Li2MgZnBi2 (P-4m2), on the lattice of Li2MgZnSb2 / PET-OMat-S (machine-learned potential) (remark: without LO-TO splitting) / maximum zone-center phonon frequency (no LO-TO splitting) 337 cm-1
MgNbCu4 (#216) / PET-OMat-S (machine-learned potential) / cell volume per atom 14.0 Å3/atom
Zr6RuAlC4 (#187) / PBEsol / C33 312.1 GPa / C44 90.50 GPa / Hill-averaged Poisson ratio 0.242 / polycrystalline P-wave velocity 6.887 km/s / polycrystalline transverse sound velocity 4.019 km/s / Debye temperature from elastic wave velocities 538.0 K
tantalum arsenide (TaAs) (#109), applied [001]–[110] shear of +4.5% / PBEsol / minimum optical phonon frequency ω_min at the Γ point (imaginary modes negative) 125.6 cm-1
GaZn5 (#164) / r²SCAN / D(E) averaged from about 0.2 eV below to about 0.2 eV above E_F 0.250 states/eV per atom / direction-averaged Drude plasma frequency 10.96 eV / Drude plasma frequency for light polarized in the basal plane 11.51 eV / unscreened plasma frequency along c 9.796 eV / (ρλ)_avg over directions 6.465 10⁻¹⁶ Ω m² / in-plane ρ_0 × λ (⊥ c) 5.979 10⁻¹⁶ Ω m²
Ag3UO4 (#139) / PBEsol (remark: doubtful) / D(E) averaged from about 0.2 eV below to about 0.2 eV above E_F 0.403 states/eV per atom / electron spin polarization in an energy window around E_F 84.81 %
Al3InPAs3 (Cm) / r²SCAN / ΔH_f -0.23 eV per atom
Rb2NaInI4 (P2/m) / r2SCAN+SOC / theoretical electronic band gap 3.01 eV
BaAg2TiF8 (#10), -1.5% equibiaxial strain in (100) / PBEsol / minimum optical phonon frequency ω_min at the Γ point (imaginary modes negative) 38.63 cm-1 / average high-frequency dielectric constant 3.069 / n_avg (long-wavelength limit, mean over directions) 1.752
VRhPtZn (#119) / r²SCAN / cell volume per atom 13.8 Å3/atom
PbMnF6 (R-3m) / PET-OMat-S (machine-learned potential) / Hill shear modulus 10.46 GPa / E_Hill 29.50 GPa / C11 59.89 GPa / C12 49.02 GPa / C13 42.13 GPa / C33 126.7 GPa
B3PAsSb (P3m1) / PBEsol on HSE06 bands+SOC / hole mobility within the (001) plane at 300 K 2925 cm² V⁻¹ s⁻¹ / hole mobility along the c axis at 300 K 767.1 cm² V⁻¹ s⁻¹ / hole mobility along the stress direction at 300 K 767.1 cm² V⁻¹ s⁻¹ / 300 K mobility of holes averaged over directions perpendicular to the stress 2925 cm² V⁻¹ s⁻¹
Li2GeSe2Te (#44), biaxially strained by +3% in the (001) plane, cell otherwise fixed / r²SCAN (remark: doubtful) / average high-frequency dielectric constant 5.749 / n_avg (long-wavelength limit, mean over directions) 2.398
C49 HfSi2 (Cmcm) / PBEsol / cell volume per atom 15.9 Å3/atom [observed: volume = 16.23 Å³/atom (diffraction)]
In4GeSb2Te (I-42m) / LC-ωPBE / theoretical minimum vertical band gap 4.242 eV
Rb3K3TeS2Se3 (#146), -0.75% [1-100] uniaxial strain / HSE06 / theoretical minimum vertical band gap 2.083 eV / strain energy 0.140 meV atom⁻¹ / uniaxial stress σ (positive in tension) -0.159 GPa
GeSi5 (I-4m2) / PET-OMAD-S (machine-learned potential) / average lattice thermal conductivity at 300 K 47.41 W/m·K / lattice contribution to the thermal conductivity normal to the c axis at 300 K 52.23 W/m·K / lattice thermal conductivity in the c direction at 300 K 37.76 W/m·K / isotopically pure lattice thermal conductivity κ_pure at 300 K, averaged over x, y and z 51.48 W/m·K
Ir5Pt3 (#123), keeping the Ir5Rh3 lattice / HSE06 / minimum optical phonon frequency ω_min at the Γ point (imaginary modes negative) 56.30 cm-1
SrCaGe2Se4 (#10), +2.4% equibiaxial strain in (001) / WC / cell volume per atom 25.9 Å3/atom
Ga4PAs2Sb (#115) / HSE06 / theoretical minimum vertical band gap 1.177 eV
TaWAu8 (#65) / PBEsol / ΔH_f 0.02 eV per atom
OBr2 (#141) / r2SCAN+D3(BJ) / cell volume per atom 23.8 Å3/atom
ZrCuIn2 (P4/mmm), on the lattice of ZrAgIn2 / r²SCAN (remark: without LO-TO splitting) / maximum zone-center phonon frequency (no LO-TO splitting) 195 cm-1
Ti4GePN2 (#187), keeping the V4GePN2 lattice / PBEsol / D(E) averaged from about 0.2 eV below to about 0.2 eV above E_F 0.375 states/eV per atom
tetradymite-type Sb2SeTe2 (#166) / GW (G0W0@HSE06) / theoretical electronic band gap 0.38 eV [observed: band gap = 0.34 eV (296 K, optical transmission)]
ZrAl2Ga (#139) / HSE06 / cell volume per atom 17.5 Å3/atom
Sr3In2O6 (I4/mmm) / MS-B86bl / theoretical minimum vertical band gap 2.042 eV
NbRuPt2 (#123) / PBEsol / cell volume per atom 14.9 Å3/atom
BeCdPb2P4 (#82) / PBEsol / ΔH_f 0.06 eV per atom
Ta5MoSi2 (#115) / PET-MAD-S 1.6 (machine-learned potential) / cell volume per atom 16.2 Å3/atom
CdSnZn2Te4 (#82) / PBEsol / static k value 15.6
Ba2SrTeO6 (#148) / PBEsol (remark: without LO-TO splitting) / maximum zone-center phonon frequency (no LO-TO splitting) 710 cm-1